Calculations on ScPt₂Ge in Pnma with DFT-r2SCAN yield a magnetic moment of 0.00 μ_B/atom.

With DFT-PBE, we obtain for AgVO₃ in Cmme an average volume per atom of 22.4 Å3/atom. When AgVO3 (C2/c) is measured, the volume is 14.08 Å³/atom (diffraction).

Calculations on Na₃LaBr₆ in R3 with DFT-r2SCAN yield an enthalpy of formation of -1.98 eV/atom.

With rev-vdW-DF2, we obtain for HgCl₂ in P3̄m1 an enthalpy of formation of -0.70 eV/atom. In experiments on HgCl2 (HgCl2 type, Pnma), the formation enthalpy is -55 kcal/mol (298 K).

Calculations on α-ZrNI in Pmmn with DFT-r2SCAN yield a density ρ of 5.09 g cm⁻³, an E_compound − E_competing phases of -140 meV per atom and a cohesive energy (E_coh) of 5.56 eV/atom. Experimentally, it has a density of 5.31 g/cm³ (FeOCl type, X-ray density, X-ray powder diffraction).

Calculations on GdScCu4 in Pmma with DFT-PBE yield an average volume per atom of 17.3 Å3/atom.

With r2SCAN+U, we obtain for Sr₃Fe₂SiO₈ in Pmc2₁ an enthalpy of formation of -2.73 eV/atom.

Calculations on CeNiC2 in Cc with DFT-r2SCAN yield an enthalpy of formation of -0.32 eV/atom.

Calculations on PbSb2O6-type MnSb₂O₆ with DFT-r2SCAN yield a calculated smallest valence-to-conduction band separation at the same k-point of 1.43 eV. As measured, MnSb2O6 (P321) has a band gap of 1.78 eV (nanostructure, photoacoustic spectroscopy).

Calculations on Ni₄TiGeO₈ in F4̄3m with r2SCAN+U yield an enthalpy of formation of -1.85 eV/atom.

With DFT-r2SCAN, we obtain for Mg₂SiS₄ in Pmn2₁ an average volume per atom of 23.3 Å3/atom.

Calculations on wurtzite InP with DFT-r2SCAN yield a high-frequency dielectric constant ε∞ (r2SCAN) of 9.36. In experiments on InP (F-43m), the electronic permittivity is 9.6 (table mostly at 300 K).

With DFT-r2SCAN, we obtain for Sc₄CF₆ in P4̄3m an average volume per atom of 12.9 Å3/atom.

Calculations on Rb₃NCl₆ in Immm with DFT-r2SCAN yield a magnetic moment of 0.00 μ_B/atom.

With DFT-r2SCAN, we obtain for ordered TiGa₀.₅Al₀.₅ in P4/mmm a magnetic moment of 0.00 μ_B/atom.

With DFT-PBE, we obtain for Pb2Au3I13 in R-3 a calculated bandgap of 1.00 eV.